## chalcopyrite AGSe, +0.8% axial strain in the [100] direction
GGA-PBEsol results
calculated smallest direct gap: 0.192 eV
experiment: unstrained AgGaSe2 (I-42d): band gap 1.79 eV

## cubic cesium lead tribromide
HSE results
calculated smallest direct gap: 2.338 eV

## SnSiO4 (space group Cmmm), at 5 GPa
GGA-PBEsol results
calculated smallest direct gap: 2.318 eV

## tetragonal ZrCaO2Se (space group P4/mmm, No. 123)
GW (G₀W₀@LDA) results
calculated smallest direct gap: 3.680 eV

## rhombohedral GaBiO3 (space group R-3c, No. 167)
HSE results
calculated smallest direct gap: 3.533 eV

## LiScBi2O7 (space group C2)
HSE results
calculated smallest direct gap: 1.927 eV

## hexagonal HfSrSi3O9 (space group P-6c2, No. 188)
r²SCAN results
calculated smallest direct gap: 5.587 eV

## GeO2 (space group C2/c)
PBEsol+D3(BJ) results
calculated smallest direct gap: 3.536 eV
experiment: GeO2 (rutile, P42/mnm): band gap 4.68 eV (10 K, optical absorption)

## monoclinic GaScO3 (space group Cm, No. 8)
r²SCAN results
calculated smallest direct gap: 3.765 eV

## AgInPCl (space group P3m1)
GGA-PBE results
calculated smallest direct gap: 0.824 eV

## cubic Ti2CaBaO6 (space group Fm-3m, No. 225), +3% equibiaxial strain in (110), other strain components zero
HSEsol results
calculated smallest direct gap: 3.039 eV

## rhombohedral H2ZrTeO6 (space group R-3, No. 148), at 8 GPa
HSE06@PBE results
calculated smallest direct gap: 5.398 eV